Ca3MnN3 in Cmcm by DFT-r2SCAN → volume 15 Å3/atom
CoNi2In5 in C222 by DFT-r2SCAN → volume 18 Å3/atom
Mo2 N3 W1 in Amm2 by DFT-r2SCAN → volume 11 Å3/atom
Ca1 O2 Si1 in P21 by DFT-r2SCAN → volume 15 Å3/atom
nickel pyrophosphate (Ni2P2O7) in C2/c by r2SCAN+U → volume 11 Å3/atom; vs experiment: Ni2P2O7 (P21/c): volume = 10.68 Å³/atom (diffraction)
Ti2Si5 in P-4m2 by DFT-r2SCAN → volume 15 Å3/atom
Ga2 N3 Si1 in Pmc21 by DFT-r2SCAN → volume 12 Å3/atom
As2 Ge2 In2 Sr1 in R-3m by r2SCAN+rVV10 → volume 27 Å3/atom
As1 S5 Y1 Zr1 in P212121 by r2SCAN+rVV10 → volume 21 Å3/atom
B1 Ga1 in P-1 by DFT-r2SCAN → volume 14 Å3/atom
Mg5 O3 in Immm by DFT-r2SCAN → volume 12 Å3/atom
Be4 Fe1 Si1 in F-43m by DFT-r2SCAN → volume 8 Å3/atom